DFT results

## Sn<sub>2</sub>Ba<sub>3</sub>Te<sub>7</sub> [I4/mmm, tetragonal], under an applied pressure of 0.5 GPa
r²SCAN results
mean atomic volume: 37.6 Å³/atom

## Ge<sub>3</sub>As<sub>5</sub> [R3m, rhombohedral], under an applied pressure of 1 GPa
r²SCAN results
remark: doubtful: it relaxed to a cell whose proportions differ from the given one's by over 8%
mean atomic volume: 21.0 Å³/atom

## BiSbSeTe2 [Cm]
PBE+D3(BJ) results
mean atomic volume: 30.8 Å³/atom

## monoclinic zirconia [P2<sub>1</sub>/c, monoclinic], +2.25% (001) biaxial strain
LDA results
mean atomic volume: 11.6 Å³/atom
measured: unstrained ZrO2 (P21/c): volume = 11.88 Å³/atom (diffraction)

## PbSnS2 [Cm], -3% biaxial strain in the (010) plane
PBEsol results
mean atomic volume: 23.8 Å³/atom

## FeSrCO<sub>2</sub> [P4/mmm, tetragonal]
RPBE results
mean atomic volume: 12.4 Å³/atom

## platinum (Pt)
PBEsol results
mean atomic volume: 15.0 Å³/atom
measured: volume = 15.09 Å³/atom (diffraction)

## Pb6CdZnSe8 [P2/m], +3% biaxial strain in the (001) plane
PET-OMAD-S (machine-learned potential) results
mean atomic volume: 26.8 Å³/atom

## tetragonal barium peroxide
LAK results
mean atomic volume: 17.1 Å³/atom
measured: volume = 16.33 Å³/atom (diffraction)

## spinel copper(II) gallate
PBEsol results
remark: not the ground state
mean atomic volume: 10.4 Å³/atom

## NiPt<sub>4</sub>Mo<sub>2</sub>Si<sub>5</sub> [Pm, monoclinic], ε_[001] = -1%, uniaxial
PET-OMat-S (machine-learned potential) results
mean atomic volume: 14.8 Å³/atom

## PbSrHf2O6 [P-6m2]
SevenNet-l3i5 (machine-learned potential) results
mean atomic volume: 15.8 Å³/atom

## Rh<sub>3</sub>Cr<sub>2</sub>Sr<sub>6</sub>O<sub>15</sub> [R32, rhombohedral]
PBE+U results
mean atomic volume: 14.0 Å³/atom

## AgCuNi<sub>2</sub> [F-43m, cubic]
LDA results
mean atomic volume: 11.8 Å³/atom

## Co<sub>3</sub>Ca<sub>4</sub>F<sub>14</sub> [P-62m, hexagonal]
PBE+U results
mean atomic volume: 12.4 Å³/atom

## SnSi<sub>2</sub> [P3m1, trigonal]
PBEsol results
mean atomic volume: 24.5 Å³/atom